DFT results

[DFT-PBEsol] CoRu₈Nb₂Ta [Cm], -1.5% biaxial strain in the (001) plane: volume = 14 Å³/atom
[DFT (r2SCAN)] ReWSeS₃, sheet, +2% uniaxial strain along a shortest lattice vector, other dimensions held: density of states within about 0.2 eV of the Fermi level = 0.539 states/eV per atom, energy relative to the unstrained cell = 2.153 meV/atom, uniaxial stress, positive in tension = 0.869 N/m
[DFT-PBEsol] Zn₃AuPdNi [I4/mmm], +0.75% biaxial strain in the (110) plane: volume = 14 Å³/atom
[r²SCAN+rVV10] CoIrZrHf [F-43m] (remark: not the ground state): volume = 17 Å³/atom
[DFT-PBEsol] LiNbO3-type NiTiO₃ (remark: not the ground state): magnetic moment = 0.4 μB/atom [measured: NiTiO3 (R-3): saturation moment per atom = 0.446 μB (in a saturating field, 1.5 K, pulsed-field magnetisation)]
[DFT (r2SCAN)] Li₄BaAs₂ [R-3m]: volume = 21 Å³/atom
[TM] Pb₄CdZnSr₄O₂S₁₂ [P-4] (remark: doubtful: it includes the strain energy of another functional's geometry): formation energy = -1.0 eV/atom
[rVV10] PdSnSe4 [C2/m], started as C2/m: lowest optical phonon at the zone centre (negative if imaginary) = 74.16 cm⁻¹
[DFT-PBEsol] Cu₂AgAsSe₄ [P-42m]: elastic constant C33 = 52.01 GPa, elastic constant C44 = 18.63 GPa, Poisson's ratio (Hill average) = 0.344, longitudinal speed of sound in a polycrystal = 3.145 km/s, elastic Debye temperature = 189.2 K
[MACE-MPA-0 (machine-learned potential)] Lu2TaNbN4O2 [Pm]: shear modulus (Hill average) = 54.48 GPa, Young's modulus (Hill average) = 145.8 GPa, Poisson's ratio (Hill average) = 0.338, longitudinal speed of sound in a polycrystal = 4.927 km/s, transverse speed of sound in a polycrystal = 2.437 km/s, elastic Debye temperature = 347.4 K
[DFT-PBEsol] Mn2SnSe4 [I-42m], on the lattice of Mn2GeSe4: mean distance to the nearest neighbour = 2.448 Å, mean distance from the Sn site to its 4 nearest neighbours = 2.560 Å
[DFT (r2SCAN)] Al₆NiCu₃Co₂ [Pm], +1.5% uniaxial strain along [001]: longest distance from Co to its first shell of neighbours = 2.509 Å, mean transverse strain = -0.353 %
[DFT-PBEsol] CaSiF₆ [R-3]: electron effective mass = 0.59 m_e
[MACE-MPA-0 (machine-learned potential)] TiMgN₂ [I-42d]: elastic constant C44 = 84.16 GPa, Poisson's ratio (Hill average) = 0.323, longitudinal speed of sound in a polycrystal = 8.270 km/s, transverse speed of sound in a polycrystal = 4.225 km/s, elastic Debye temperature = 603.0 K
[DFT (r2SCAN)] SnCsF₃ [R3c]: electron effective mass = 0.73 m_e
[DFT-PBEsol] In₃Sc₄N₇ [I4/mmm], at 3 GPa: calculated band gap = 0.3 eV
[MS0] CdBa₂As₂ [Ibam], on the lattice of Ba2MgAs2: hole mass (harmonic mean over directions) = 0.508 m_e
[DFT (r2SCAN)] CoRu₄Mo₃ [Cmm2]: density of states within about 0.2 eV of the Fermi level = 0.884 states/eV per atom, shear modulus (Hill average) = 119.5 GPa, Young's modulus (Hill average) = 315.1 GPa, Poisson's ratio (Hill average) = 0.318, longitudinal speed of sound in a polycrystal = 6.334 km/s, transverse speed of sound in a polycrystal = 3.272 km/s
[PET-OMat-S (machine-learned potential)] BaGe₃Te₄ [Pm]: bulk modulus = 28 GPa
[HSE06+D3(BJ)] C3Br3N3 [C2/c] (remark: without LO-TO splitting): highest zone-center phonon = 1533 cm-1 [measured: C3Br3N3 (Pmmn): highest zone-centre phonon = 2190 cm⁻¹ (polycrystal, 78 K, Raman)]
[DFT-PBEsol] Zn₂HgPb₂Te₅ [R3m]: volume = 35 Å³/atom
[DFT-PBEsol] trigonal K₂GeF₆, +2.4% biaxial strain in the (0001) plane, other dimensions held: mean distance to the nearest neighbour = 2.064 Å, shortest distance from F to its first shell of neighbours = 1.824 Å, longest distance from F to its first shell of neighbours = 1.824 Å
[hybrid DFT (HSE06)] IrCu2Al4 [Cmmm], at 3 GPa: density of states within about 0.2 eV of the Fermi level = 0.192 states/eV per atom
[TASK] SnZnSSe [P3m1]: hole mass (harmonic mean over directions) = 0.510 m_e